DFT results

Task: estimate the DFT-r2SCAN result for orthorhombic LiCuP2N4 (C222_1, No. 20).
Answer: formation enthalpy -0.6 eV atom⁻¹

Task: estimate the DFT-HSE06 result for monoclinic Ca3Mg5F16 (C2/c, No. 15).
Answer: computed direct band gap 8.83 eV

Q: What does DFT-r2SCAN give for monoclinic KSnPS4 (P2_1, No. 4)?
A: The formation enthalpy is -0.7 eV atom⁻¹.

Task: estimate the DFT-r2SCAN result for Hf4Ti3In2PbB6N2 (P3m1) (remark: the magnetic order is undecided).
Answer: total magnetic moment per atom 0.0 μB/atom

Q: What does r2SCAN+rVV10 give for tetragonal Sc5BiSb4 (I4/m, No. 87)?
A: The atomic volume is 25 Å^3/atom.

Q: What does DFT-r2SCAN give for rhombohedral Na8SnGe7O12 (R3, No. 146)?
A: The atomic volume is 15 Å^3/atom.

Task: estimate the DFT-r2SCAN result for orthorhombic Mg8TiHg5Zn2 (Pmm2, No. 25).
Answer: computed VBM–CBM gap 0.0 eV

Q: What does r2SCAN+rVV10 give for tetragonal NaDyO2 (I4_1/amd, No. 141)?
A: The energy of the next band above the CBM at the same k-point, relative to the CBM is 0.03 eV, the smallest energy separation to the next band among states near the valence band maximum is 0.00 eV, the minimum eigenvalue of the hole effective-mass tensor is 0.66 m0, the highest hole effective mass in any crystal direction is 38.35 m0, the energy separation between the VBM and the opposite-spin valence band edge is 0.00 eV and the energy separation between the highest and second-highest valence bands at the VBM k-point is 0.00 eV.

In the lab, BeSiN2 (wurtzite, P63mc) shows a density of 3.24 g/cm³ (calculated from lattice parameters, X-ray).
Q: What does DFT-r2SCAN give for tetragonal beryllium silicon nitride (P-4m2, No. 115)?
A: The density ρ is 3.27 g cm⁻³, the energy relative to competing phases is 9 meV atom⁻¹ and the atomisation energy per atom is 5.90 eV atom⁻¹.

Q: What does DFT-r2SCAN give for a neutral oxygen vacancy (V_{O}) in cubic Ac2Hf2O7 (Fd-3m, No. 227)?
A: The change in net magnetic moment per vacancy is 0.00 Bohr magnetons.

Task: estimate the DFT-HSE06 result for hexagonal Al5P3Te3 (P6_3, No. 173).
Answer: computed VBM–CBM gap 2.1 eV

Q: What does DFT-HSE06 give for tetragonal Cu2BeSnS4 (I-4, No. 82)?
A: The formation enthalpy is -0.6 eV atom⁻¹.

Q: What does r2SCAN+U+rVV10 give for a (110) slab of orthorhombic Cu3O4 (Cmmm, No. 65)?
A: The surface energy σ is 0.7 J m⁻².

Q: What does DFT-PBEsol give for a (11-26) slab of rhombohedral BaCu2Ga (R-3m, No. 166)?
A: The work function Φ is 3.0 eV.

Q: What does DFT-r2SCAN give for tetragonal Mg4InGa7Te16 (P-4, No. 81)?
A: The formation enthalpy is -0.6 eV atom⁻¹.

Q: What does r2SCAN+rVV10 give for monoclinic Li4Ca4Sb3As (Pm, No. 6)?
A: The total magnetic moment per atom is 0.0 μB/atom.

Task: estimate the rev-vdW-DF2 result for triclinic NbO2(NO3) (P-1, No. 2).
Answer: computed VBM–CBM gap 2.5 eV

Q: What does DFT-r2SCAN give for a (10-12) slab of hexagonal palladium monoselenide (P6_3/mmc, No. 194)?
A: The surface energy σ is 0.5 J m⁻².

Q: What does DFT-r2SCAN give for triclinic Hf12O23 (P1, No. 1) (no spin)?
A: The formation enthalpy is -3.7 eV atom⁻¹.

Task: estimate the DFT-r2SCAN result for monoclinic Ta13O33 (C2, No. 5).
Answer: atomic volume 14 Å^3/atom

Task: estimate the DFT-r2SCAN result for a (100) slab of orthorhombic Sr3Zr2O5S2 (Cmc2_1, No. 36).
Answer: surface energy σ 0.3 J m⁻²

When CaSe (Fm-3m) is measured, the smallest direct gap is 4.9 eV (at an unstated temperature) and the band gap is 3.85 eV.
Q: What does DFT-HSE06 give for NaCl-type calcium monoselenide?
A: The computed direct band gap is 4.03 eV and the computed SOC-corrected band gap is 2.85 eV.

Q: What does DFT-r2SCAN give for Ti9Ru15Ge8 (F-43m)?
A: The formation enthalpy is -0.7 eV atom⁻¹.

Task: estimate the DFT-r2SCAN result for a (112) slab of orthorhombic Zn4PtO6 (Immm, No. 71) (remark: may be polar).
Answer: surface energy σ 1.2 J m⁻²